DFT results

[GGA-PBEsol] ordered In0.5Ga0.5N (space group Pmc21, no. 26), neutral V_In center, simulation box of 32 atoms: theoretical maximum gap around the Fermi energy = 0.230 eV, theoretical energy gap between occupied and unoccupied states = 0.095 eV; vs experiment: In0.5Ga0.5N (alloy, wurtzite, P63mc): band gap = 1.75 eV (film, 295 K, optical absorption)
[GGA-PBE] KNO3 (space group R3m), (11-20) surface, 11.0 Å film: surface energy γ = 0.18 J/m²
[GGA-PBE] yttrium chromite (YCrO3) (space group Pnma, no. 62), (100) surface plane, film thickness 8.4 Å (remark: not the ground state): electron affinity χ = 3.55 eV
[r2SCAN meta-GGA] sulphur (S) (space group Pm-3m, no. 221), (001) surface plane, film thickness 20.3 Å (remark: doubtful: it includes the strain energy of another functional's geometry): surface energy γ = -0.14 J/m²
[DFT-LDA] BaAlBO3F2 (space group P-62c, no. 190), neutral V_Ba center, simulation box of 48 atoms: total magnetization of the cell = 2 μB, highest spin magnetic moment among all atomic sites = 0.100 μB
[GGA-PBEsol] TiVO4 (space group P-421m, no. 113), (100) surface plane, film thickness 4.6 Å: surface energy γ = 0.82 J/m²
[DFT-LDA] SnSi3 (space group R3m), Ga substituting for Sn, 1 in 7: ΔE_sub = -0.26 eV
[optB88-vdW] ordered W0.5Mo0.5Se2 (space group P-6m2, no. 187), neutral V_Mo center, -1.6% biaxial strain in the (0001) plane, 24-atom supercell: theoretical maximum gap around the Fermi energy = 0.316 eV, theoretical energy gap between occupied and unoccupied states = 0.000 eV; vs experiment: W0.5Mo0.5Se2 (monolayer, P63/mmc): optical gap = 1.57 eV (monolayer, 300 K, photoluminescence)
[PBE+D3(BJ)] Au3Cu3Sn2 (space group Amm2, no. 38), Ag_Au center (site 2 of 2), 16.7% Ag doping: density of states N(E) averaged over approximately E_F ± 0.4 eV = 0.279 states/eV per atom
[GGA-PBEsol] LaZnSbO (space group P4/nmm, no. 129), (100) surface plane, film thickness 8.4 Å: surface energy γ = 0.75 J/m²
[r2SCAN meta-GGA] Mg2CdHg3S6 (space group Cm): average bond length from Cd to its 4 closest atoms = 2.555 Å, average bond length from Mg to its 4 closest atoms = 2.463 Å
[WC] RhPtO4 (space group Cmmm, no. 65), (010) surface plane, film thickness 9.6 Å: density of states N(E) averaged over approximately E_F ± 0.2 eV = 0.583 states/eV per atom